cobalt cadmium germanide Co2CdGe2 [P-3m1, trigonal] by DFT (r2SCAN) (remark: without LO-TO splitting) => ω_max(Γ) 314 1/cm
magnesium gallium germanide MgGa2Ge [P4/mmm, tetragonal] by PET-OMAD-S (machine-learned potential) (remark: without LO-TO splitting) => ω_max(Γ) 222 1/cm
FeP2 [I4/mcm] by DFT-PBEsol (remark: without LO-TO splitting) => ω_max(Γ) 412 1/cm
Au3Al [Imm2] by EAM (force field) (remark: doubtful: it relaxed to a cell whose proportions differ from the given one's by over 8%; without LO-TO splitting) => ω_max(Γ) 224 1/cm
beryllium mercury sulfide BeHg4S5 [I-4, tetragonal] by DFT-PBEsol (remark: without LO-TO splitting) => ω_max(Γ) 498 1/cm
palladium silicide Pd2Si3 [P6_3/mmc, hexagonal], -1.2% [0001] uniaxial strain by DFT-PBEsol (remark: without LO-TO splitting) => ω_max(Γ) 330 1/cm
Bi1 F5 K2 O1 [I4mm, tetragonal] by hybrid DFT (HSE06) (remark: without LO-TO splitting) => ω_max(Γ) 697 1/cm
tantalum cobalt sulfide TaCo3S4 [P-43m, cubic] by DFT (r2SCAN) (remark: not the ground state; doubtful: the cells may be in different spin or electronic states, so their differences needn't come from the stated change; without LO-TO splitting) => ω_max(Γ) 463 1/cm
bismuth sulfide Bi2S3 [R-3c, rhombohedral] by r2SCAN+D4 (remark: without LO-TO splitting) => ω_max(Γ) 293 1/cm
Ge1 Si1 [P-3m1, trigonal] by PET-OMAD-S (machine-learned potential) (remark: without LO-TO splitting) => ω_max(Γ) 478 1/cm [observed: Si0.5Ge0.5 (diamond-type random alloy, Fd-3m): highest zone-centre phonon = 490 cm⁻¹ (film, 300 K, Raman scattering)]
HfNbCr4 intermetallic [F-43m, cubic], ε_biax = +3% in the (110) plane, all other strains zero by MACE-MPA-0 (machine-learned potential) (remark: without LO-TO splitting) => ω_max(Γ) 262 1/cm
F1 H2 K2 Na1 [Cm, monoclinic], +1.2% equibiaxial strain in (001) by DFT-PBEsol (remark: without LO-TO splitting) => ω_max(Γ) 874 1/cm